formula	symmetry	case	theory	remark	result	experimental value
FeB	P-6m2	+2.25% biaxial strain in the (11-20) plane	SCAN	-	volume 8 Å³ per atom	unstrained FeB (Pnma): volume 8.23 Å³/atom (300 K, diffraction)
monoclinic intermetallic Nb₆Cr	C2/m	-	PBEsol	-	density of states within about 0.2 eV of the Fermi level 1.262 states/eV per atom; shear modulus (Hill average) 24.24 GPa; Young's modulus (Hill average) 69.74 GPa; Poisson's ratio (Hill average) 0.439; longitudinal speed of sound in a polycrystal 5.047 km/s; transverse speed of sound in a polycrystal 1.670 km/s	-
BiSbO4	I41/a	-	HSE06	-	formation energy -1.2 eV per atom	-
rhombohedral Al₂GaBP₄	R3m	+2.4% biaxial strain in the (0001) plane, other dimensions held	PBEsol	-	energy relative to the unstrained cell 13.71 meV/atom; mean in-plane stress, positive in tension 4.808 GPa	-
Mg4AuSn	I422	-	r²SCAN	-	density of states within about 0.2 eV of the Fermi level 0.379 states/eV per atom	-
rhombohedral ordered Sn₀.₂₅Ge₀.₇₅	R3̄m	+2% uniaxial strain along [11-20]	HSE06	-	volume 26 Å³ per atom	-
TiPtCuIn	F-43m	on the lattice of TiNiCuIn	PET-OMat-S (machine-learned potential)	without LO-TO splitting	highest zone-center phonon 239 cm⁻¹	-
tetragonal intermetallic Pd₂PtAl₃	P4/mmm	-	optB88-vdW	-	density of states within about 0.2 eV of the Fermi level 0.325 states/eV per atom	-
cubic ordered Mg₀.₂₅Zn₀.₇₅Se	P4̄3m	-	r2SCAN+D4	-	static dielectric constant 9	-
orthorhombic zirconium vanadium nitride Zr₃VN₄	Pmm2	-	HSE06	-	calculated band gap 0.0 eV	-
cubic RhAsS	P2₁3	-	HSE06	-	lattice constant a 5.773 Å; density 7.247 g/cm³; mean distance to the nearest neighbour 2.321 Å; mean distance from S to its 4 nearest neighbours 2.370 Å	RhAsS (pyrite type, Pa-3): density 7.22 g/cm³ (298 K, X-ray density)
tetragonal lanthanum magnesium platinum germanide LaMgPtGe₂	I4̄m2	-	r²SCAN	-	formation energy -0.9 eV per atom	-
tetragonal intermetallic Ta₈Cd	I4/mmm	-	HSE06	-	density of states within about 0.2 eV of the Fermi level 0.658 states/eV per atom	-
hexagonal francium manganese bromide FrMnBr₃	P6₃/mmc	-	PBEsol	not the ground state	elastic Debye temperature 118.8 K	-
HgZn4S2Te3	R3m	-	Stillinger-Weber (force field)	-	shear modulus (Hill average) 27.94 GPa; Young's modulus (Hill average) 75.08 GPa; elastic constant C11 134.4 GPa; elastic constant C12 69.58 GPa; elastic constant C13 53.26 GPa; elastic constant C33 108.0 GPa	-
tetragonal intermetallic TiAgAl₂	P4mm	-	AM05	-	calculated band gap 0.0 eV	-
TiVSn2O8	Immm	-	HSE06	-	highest zone-centre vibration of the computed cell 808.4 cm⁻¹; largest spin moment on one atom 0.874 μB	-
orthorhombic mercury zinc selenide HgZn₅Se₆	C222	-	PET-MAD-S 1.6 (machine-learned potential)	-	volume 24 Å³ per atom	-
cubic intermetallic Co₂MnIn	Fm3̄m	-	HSE06	doubtful	volume 15 Å³ per atom	-
tetragonal In₂Cu₂Pd₂TiZr	P4̄m2	-	LDA	-	density of states within about 0.2 eV of the Fermi level 0.446 states/eV per atom	-
monoclinic potassium lanthanum ruthenium oxide KLa₂RuO₆	C2/m	-	TASK	not the ground state; doubtful	hole mass (harmonic mean over directions) 3.463 m_e	-
tetragonal titanium iron hydride Ti₂FeH₂	I4/mmm	-	HSE06	-	lowest optical phonon at the zone centre (negative if imaginary) 194.8 cm⁻¹	-
tetragonal Cu₄La₄O₄SSe₃	P4mm	-	PBEsol	-	lowest optical phonon at the zone centre (negative if imaginary) 67.83 cm⁻¹; mean lattice thermal conductivity at 300 K 2.372 W/(m K); lattice thermal conductivity across the c axis at 300 K 3.043 W/(m K); lattice thermal conductivity along the c axis at 300 K 1.031 W/(m K); mean lattice thermal conductivity at 300 K with a single isotope of each element 2.379 W/(m K)	-
tetragonal barium cobalt copper oxide BaCoCu₂O₄	P4/mmm	on the lattice of SrCoCu2O4	PBEsol+SOC	-	density of states within about 0.2 eV of the Fermi level 0.678 states/eV per atom; largest spin moment on one atom 1.358 μB; largest orbital moment on one atom, in size 0.121 μB	-